Simulation summary

[GW (G0W0 from PBE)] rhombohedral BaTiO₃, +3% uniaxial strain along [0001], other dimensions held: theoretical band gap = 4.16 eV [lab value: unstrained BaTiO3 (tetragonal, P4mm): band gap = 3.2 eV (approximate)]
[GGA-PBEsol] TaNbN (P3m1), +1% uniaxial strain along [0001]: volume = 13.4 Å³ per atom
[GGA-PBEsol] Ni4B3 (Pnma), -1.6% biaxial strain in the (010) plane: lattice constant a = 11.62 Å, lattice constant b = 3.036 Å, lattice constant c = 6.388 Å, density = 7.873 g/cm³, mean distance to the nearest neighbour = 1.974 Å, shortest distance from B to its first shell of neighbours = 1.798 Å [lab value: Ni4B3 (Pnma): a = 11.954, b = 2.982, c = 6.568 Å (diffraction, on the paper's own axes); unstrained Ni4B3 (o-Ni4B3, orthorhombic, Pnma): density = 7.55 g/cm³]
[DFT-LDA] InAlAsSb (R3m): lowest optical phonon at the zone centre (negative if imaginary) = 46.50 cm⁻¹